Computed values

[r2SCAN50] Mg2C [Fm-3m]: calculated maximum gap around the Fermi energy = 3.628 eV, calculated E_gap (HOMO-LUMO) = 3.628 eV
[r2SCAN+rVV10] X1-Lu₂SiO₅, silicon-site zinc, on 1 of 4 sublattice sites: calculated maximum gap around the Fermi energy = 4.084 eV, calculated E_gap (HOMO-LUMO) = 0.000 eV; vs experimental value: undoped Lu2SiO5 (C2/c): optical gap = 6.6 eV (8 K)
[DFT-HSE06] cubic BaSnO3 [Pm-3m]: calculated maximum gap around the Fermi energy = 2.607 eV, calculated E_gap (HOMO-LUMO) = 2.607 eV; vs experimental value: band gap = 3.17 eV (cubic perovskite, single crystal, 5 K, optical absorption)
[DFT-HSE06] Sr₃ZnPtO₆ [R3̄c], zinc-site copper, on 1 of 4 sublattice sites (remark: doubtful): calculated maximum gap around the Fermi energy = 3.184 eV
[DFT (LDA)] aluminate sodalite Cd₄Al₆O₁₂S, neutral cadmium antisite on the aluminum site, supercell of 46 atoms: calculated maximum gap around the Fermi energy = 2.102 eV, calculated E_gap (HOMO-LUMO) = 0.102 eV
[sX-LDA] K₂TeBr₄I₂ [I4/m]: calculated maximum gap around the Fermi energy = 2.115 eV, calculated E_gap (HOMO-LUMO) = 2.115 eV
[DFT-HSE06] HfPt₃Se₈, platinum-site iron (site 2 of 2) in a sheet, on 1 of 9 sublattice sites (remark: doubtful: the moment doesn't fit the electron count, so bands are partly filled on this k-mesh): calculated maximum gap around the Fermi energy = 1.057 eV, calculated E_gap (HOMO-LUMO) = 0.000 eV, net spin magnetic moment per cell = 1.377 Bohr magnetons, largest local spin magnetic moment μ_spin = 1.322 Bohr magnetons
[DFT-HSE06] KMnF₂Cl₂ [C2/m], neutral vacancy on the potassium sublattice, supercell of 24 atoms (remark: not the ground state; doubtful: the run may have ended in a false, metastable or unconverged electronic or spin state): calculated maximum gap around the Fermi energy = 1.616 eV, calculated E_gap (HOMO-LUMO) = 0.000 eV